{"formula": "uranium osmium silicide (U4Os7Si6)", "sg": "Im-3m", "xc": "PBE", "max. atomic moment [μB]": 0.66, "magnetization [T]": 0.10, "magnitude of the spin polarization at the Fermi level [%]": 75, "lowest energy among non-FM spin configurations, referenced to FM [meV per magnetic atom]": 2}
{"formula": "As5K3O9", "sg": "P31m", "xc": "r2SCAN", "D_calc [g/cc]": 3.14, "E_hull (compound itself excluded from the hull) [meV/atom]": 33, "cohesive energy per atom [eV/atom]": 4.01}
{"formula": "HO2V", "sg": "Pmn21", "xc": "r2SCAN+U+rVV10", "max. atomic moment [μB]": 1.56}
{"formula": "manganese aluminum silicide (MnAlSi)", "sg": "P4/nmm", "xc": "r2SCAN+rVV10", "D_calc [g/cc]": 4.40, "E_hull (compound itself excluded from the hull) [meV/atom]": 51, "cohesive energy per atom [eV/atom]": 4.30, "DOS at the Fermi level [per eV per atom]": 0.29}
{"formula": "vacancy-ordered double perovskite Cl6PbRb2", "sg": "Fm-3m", "xc": "HSE06", "mean atomic volume [Å³ per atom]": 31.7, "experiment": "volume 29.43 Å³/atom (diffraction)"}
{"formula": "cadmium palladium fluoride (CdPdF6)", "sg": "R-3", "xc": "r2SCAN", "formation energy from the elements [eV/atom]": -1.87}
{"formula": "lithium manganese oxide (Li4MnO3)", "sg": "R-3m", "xc": "r2SCAN", "D_calc [g/cc]": 3.14, "E_hull (compound itself excluded from the hull) [meV/atom]": 26, "cohesive energy per atom [eV/atom]": 4.21}
{"formula": "La-Ag-Ga compound LaAgGa2", "sg": "Cmcm", "case": "treated as non-magnetic", "xc": "r2SCAN+rVV10", "formation energy from the elements [eV/atom]": -0.54}
{"formula": "Se4SCl2", "sg": "C2", "xc": "r2SCAN+rVV10", "mean atomic volume [Å³ per atom]": 27.0}
{"formula": "F8FeGe", "sg": "C2/m", "xc": "r2SCAN+U", "mean atomic volume [Å³ per atom]": 13.4}
{"formula": "Cs2AgFeF6", "sg": "Fm-3m", "xc": "r2SCAN+U", "mean atomic volume [Å³ per atom]": 17.3}
{"formula": "bismuth aluminum iodide (Bi2AlI5)", "sg": "P21/m", "xc": "r2SCAN+D4", "total magnetic moment per atom [Bohr magnetons per atom]": 0.00}
{"formula": "lithium tantalum sulfide (LiTaS3)", "sg": "Cmcm", "xc": "HSE06", "theoretical bandgap energy [eV]": 0.72}
{"formula": "Cd3O14Sb5", "sg": "R-3m", "xc": "r2SCAN", "formation energy from the elements [eV/atom]": -1.45}
{"formula": "MnO2", "sg": "R-3m", "xc": "PBE", "max. atomic moment [μB]": 2.45, "magnetization [T]": 0.00, "lowest energy among non-FM spin configurations, referenced to FM [meV per magnetic atom]": -13, "experiment": "MnO2 (P42/mnm): ordered moment 2.34 μB (for Mn)"}
{"formula": "orthorhombic perovskite CoNdO3", "xc": "PBE", "mean atomic volume [Å³ per atom]": 11.1, "experiment": "CoNdO3 (Pm-3m): volume 10.72 Å³/atom (diffraction)"}
{"formula": "KMnPO4", "sg": "R-3", "xc": "r2SCAN+U", "mean atomic volume [Å³ per atom]": 14.6}
{"formula": "potassium sodium indium telluride (KNaIn2Te4)", "sg": "I422", "xc": "r2SCAN+rVV10", "D_calc [g/cc]": 5.13, "E_hull (compound itself excluded from the hull) [meV/atom]": 5, "cohesive energy per atom [eV/atom]": 2.97}
{"formula": "NaBaAs", "sg": "P4/nmm", "xc": "r2SCAN+rVV10", "theoretical bandgap energy [eV]": 0.73}
{"formula": "(C2H4O2)2(Cl2)", "sg": "P-1", "xc": "r2SCAN+D4", "D_calc [g/cc]": 1.52, "E_hull (compound itself excluded from the hull) [meV/atom]": 315}
{"formula": "LaHgCd", "sg": "P6/mmm", "xc": "r2SCAN", "max. atomic moment [μB]": 0.11, "magnetization [T]": 0.03, "magnitude of the spin polarization at the Fermi level [%]": 20, "lowest energy among non-FM spin configurations, referenced to FM [meV per magnetic atom]": 3}
{"formula": "strontium bromide (Sr2Br3)", "sg": "P63mc", "xc": "HSEsol", "mean atomic volume [Å³ per atom]": 32.2}
{"formula": "beryllium iron aluminum oxide (BeFeAlO4)", "sg": "Imma", "xc": "r2SCAN+U", "max. atomic moment [μB]": 3.97, "magnetization [T]": 0.00, "lowest energy among non-FM spin configurations, referenced to FM [meV per magnetic atom]": -15}
{"formula": "lithium magnesium platinum phosphide (LiMgPtP)", "sg": "P63mc", "xc": "PBE", "mean atomic volume [Å³ per atom]": 15.6}